Computed values

crystal & symmetry & case & method & remark & result & expt. \\
\hline
orthorhombic Ti$_{2}$WGe$_{6}$ (titanium tungsten germanide) & #21 & -1.5% biaxial strain in the (001) plane & DFT (PBEsol) & - & density of states within about 0.2 eV of the Fermi level 0.313 states/eV per atom; energy relative to the unstrained cell 7.986 meV/atom; mean in-plane stress, positive in tension -5.658 GPa & - \\
monoclinic ScGa$_{3}$O$_{6}$ (scandium gallium oxide) & #8 & - & MACE-MPA-0 (machine-learned potential) & - & volume 10.9 Å³ per atom & - \\
zinc-blende WC & - & - & revPBE & - & theoretical band gap 0.00 eV & WC (P-6m2): band gap = 0 eV (a metal, no gap) \\
TaNb3Co8 & P3m1 & spins ferromagnetic & DFT-LDA & - & density of states within about 0.4 eV of the Fermi level 1.470 states/eV per atom; spin polarisation near the Fermi level -2.51 %; largest spin moment on one atom 0.220 μB & - \\
rock-salt AlN & - & at 3 GPa & DFT (PBE) & without LO-TO splitting & highest zone-center phonon frequency 455 cm⁻¹ & AlN (F-43m): highest zone-centre phonon = 646 cm⁻¹ (film, infrared spectroscopic ellipsometry) \\
Ga2Al2PSb3 & Pm & +2.25% biaxial strain in the (001) plane & PBE+D3 & doubtful: the gap is so narrow that the bands may be crossed or inverted & theoretical band gap 0.07 eV & - \\
orthorhombic MgGaAlO$_{4}$ (magnesium gallium aluminum oxide) & #74 & +3% biaxial strain in the (001) plane & PET-OMAD-S (machine-learned potential) & - & energy relative to the unstrained cell 11.56 meV/atom; mean in-plane stress, positive in tension 5.738 GPa & - \\
CoPdNi2 & R3m & - & MACE-MPA-0 (machine-learned potential) & without LO-TO splitting & highest zone-center phonon frequency 261 cm⁻¹ & - \\
monoclinic SnSi$_{3}$C$_{2}$Ge$_{2}$ & #6 & - & GFN1-xTB (tight binding) & - & volume 16.3 Å³ per atom & - \\
hexagonal TiMoN$_{2}$ (titanium molybdenum nitride) & #194 & - & SevenNet-l3i5 (machine-learned potential) & - & lowest optical phonon at the zone centre (negative if imaginary) -156.2 cm⁻¹ & - \\
rhombohedral GaAlSe$_{3}$ (gallium aluminum selenide) & #148 & - & DFT-LDA & - & volume 20.6 Å³ per atom & - \\
high quartz (SiO$_{2}$) & - & - & SCAN & doubtful & hole mass (harmonic mean over directions) 2.727 m_e & - \\
trigonal Ag-Au-Cu-Sn compound AgAuCu$_{2}$Sn$_{4}$ & #156 & - & SCAN & - & density of states within about 0.2 eV of the Fermi level 0.334 states/eV per atom & - \\
rhombohedral NiBr$_{2}$ (nickel bromide) & #166 & - & DFT-LDA & - & formation energy -0.63 eV per atom & formation enthalpy = -212 kJ/mol, or -0.732 eV/atom (298 K) \\
InCuO & Aem2 & -1% uniaxial strain along [100] & revPBE & - & density of states within about 0.4 eV of the Fermi level 0.189 states/eV per atom; energy relative to the unstrained cell 0.031 meV/atom; uniaxial stress, positive in tension -0.086 GPa & - \\
orthorhombic TiWO$_{5}$ (titanium tungsten oxide) & #31 & +0.75% shear strain between [010] and [100] & r2SCAN meta-GGA & - & energy relative to the unstrained cell 0.141 meV/atom; shear stress 0.456 GPa & - \\
rock-salt RbF & Fm-3m & - & PBEsol+D3 & - & theoretical band gap 5.72 eV & band gap = 10.3 eV (rock salt, mostly low-temperature values) \\
trigonal Ga$_{2}$AlSb$_{3}$ (gallium aluminum antimonide) & #156 & - & MACE-MPA-0 (machine-learned potential) & - & bulk modulus 51 GPa & - \\
orthorhombic SnTiFe$_{2}$H$_{2}$ (tin titanium iron hydride) & #38 & - & DFT (PBE) & - & net magnetic moment 0.39 μB per atom & - \\
R8 Ge & - & - & GFN1-xTB (tight binding) & - & density of states within about 0.2 eV of the Fermi level 0.089 states/eV per atom & - \\
orthorhombic Ca$_{2}$PbO$_{4}$ (calcium lead oxide) & #55 & - & MACE-MPA-0 (machine-learned potential) & - & volume 14.3 Å³ per atom & volume = 13.73 Å³/atom (diffraction) \\
orthorhombic Ti-Ta-Co-Al compound TiTaCoAl$_{3}$ & #38 & +2.25% biaxial strain in the (010) plane & r2SCAN meta-GGA & - & density of states within about 0.2 eV of the Fermi level 0.438 states/eV per atom; energy relative to the unstrained cell 9.408 meV/atom; mean in-plane stress, positive in tension 4.419 GPa & - \\
Na3SbS3 & R3c & - & revPBE+D3(BJ) & doubtful & mean electron effective mass 1.33 electron masses & - \\
rhombohedral Au-Ag-Sn compound AuAgSn & #160 & - & r2SCAN meta-GGA & - & theoretical band gap 0.00 eV & - \\
cubic EuY$_{2}$O$_{4}$ (europium yttrium oxide) & #227 & - & PBE+U & - & lattice constant a 9.809 Å & - \\
monoclinic Ag-Cu-Ni-Sn compound Ag$_{2}$Cu$_{3}$NiSn$_{2}$ & #6 & +3% biaxial strain in the (100) plane & PET-OMat-S (machine-learned potential) & - & energy relative to the unstrained cell 6.982 meV/atom; mean in-plane stress, positive in tension 2.255 GPa & - \\
rhombohedral Ti-Al-Nb-Co compound TiAl$_{2}$NbCo$_{8}$ & #160 & - & MACE-MPA-0 (machine-learned potential) & - & shear modulus (Hill average) 67.17 GPa; Young's modulus (Hill average) 179.8 GPa; elastic constant C11 279.8 GPa; elastic constant C12 144.7 GPa; elastic constant C13 131.8 GPa; elastic constant C33 295.6 GPa & - \\
orthorhombic CsSnI$_{2}$Br & #74 & Imma order & DFT (PBE) & doubtful: it includes the strain energy of another functional's geometry & energy relative to the P4/mmm order 2.481 meV/atom & - \\
trigonal Ti$_{3}$Mo$_{3}$C$_{4}$Si$_{2}$ & #156 & - & TPSS & - & theoretical band gap 0.00 eV & - \\
AuAg2Bi & P-6m2 & - & r2SCAN meta-GGA & doubtful & mean Fermi velocity 9.552 10⁵ m/s & - \\
tetragonal TaTiC$_{2}$ (tantalum titanium carbide) & #123 & - & WC & - & formation energy -0.85 eV per atom & - \\
rhombohedral HfTaCSi & #160 & +1.2% biaxial strain in the (0001) plane & DFT (PBE) & - & density of states within about 0.2 eV of the Fermi level 0.706 states/eV per atom; mean Fermi velocity 3.698 10⁵ m/s; energy relative to the unstrained cell 2.568 meV/atom; mean in-plane stress, positive in tension 1.879 GPa & - \\